When MnCo₂Pd in Pmm2 (constrained to the MnCo₂Ni lattice) is calculated with PBE, the net spin moment is 1.22 μ_B/atom.
In the lab, Ni (Fm-3m) shows a saturation moment per atom of 0.6 μB (bulk value). When fcc nickel is calculated with SCAN, the net spin moment is 0.77 μ_B/atom.
When V₂CSi in R3̄m (biaxial ε∥ = +2.25%, (0001) plane) is calculated with SevenNet-l3i5 (machine-learned potential), the volume is 11.8 Å3/atom.
We ran PBE0@PBE on CdMg₂ZnS₃Se in Cm (biaxial ε∥ = -2.4%, (001) plane) and found that its calculated minimum direct band gap is 3.779 eV.
When ordered In₀.₅Al₀.₅N in R3̄m is calculated with PBEsol, the bulk elastic modulus is 215 GPa.
When RuCoSi₄ in P4/mmm is calculated with vdW-DF2, the average DOS within approximately ±0.2 eV of the Fermi level is 0.424 states/eV per atom.
When ordered CdS₀.₅Se₀.₅ in R3m (-3% (0001) biaxial strain, out-of-plane dimension fixed) is calculated with PBEsol, the calculated minimum direct band gap is 0.637 eV.
When InAlPSb in P4̄m2 (uniaxial strain ε = -1% along [100]) is calculated with PBEsol, the unit-cell parameter c is 12.08 angstrom, the mass per unit volume is 4.545 g cm⁻³, the ⟨dNN⟩ is 2.536 angstrom, the min. Al–1NN distance is 2.448 angstrom, the longest Al–neighbour distance in the first coordination sphere is 2.630 angstrom and the average strain perpendicular to the loading direction is 0.275 %.
When Nb₂CoCuSn₂ in P3m1 (uniaxial strain ε = +3% along [11̄00]) is calculated with PET-OMat-S (machine-learned potential), the energy relative to the unstrained structure is 5.662 meV per atom and the applied uniaxial stress (σ > 0 for tension) is 3.310 GPa.
When SiC (moissanite (hexagonal), P63mc) is measured, the density is 3.2 g/cm³. When SiC (silicon carbide) in Pmma is calculated with PBE, the mass per unit volume is 3.059 g cm⁻³, the ⟨dNN⟩ is 1.761 angstrom, the a-axis lattice constant is 2.574 angstrom, the unit cell dimension b is 3.407 angstrom, the unit-cell parameter c is 4.965 angstrom and the mean bond length between the C site and its 4 nearest neighbours is 1.761 angstrom.
We ran PBEsol on Cu6SnGa in Pmm2 and found that its E_f is -0.06 eV per atom.
As measured, C (R-3m) has a volume of 8.74 Å³/atom (diffraction). We ran r²SCAN+rVV10 on rhombohedral graphite (carbon) (R3̄m starting geometry (form 2)) and found that its volume is 8.7 Å3/atom.
We ran MS2 on ScRuFe₂O₆ in R3 and found that its largest local spin magnetic moment μ_spin is 1.044 μB.
When TiNbSi₄ in Pmma (biaxial ε∥ = -3%, (001) plane) is calculated with LDA, the average DOS within approximately ±0.4 eV of the Fermi level is 0.360 states/eV per atom.
When ordered Mg₀.₅Cd₀.₅S in P3m1 is calculated with SevenNet-l3i5 (machine-learned potential), the volume is 24.7 Å3/atom.
When hexagonal Li3Sb in P63/mmc is calculated with rSCAN, the directionally averaged hole effective mass (harmonic mean) is 0.454 m0.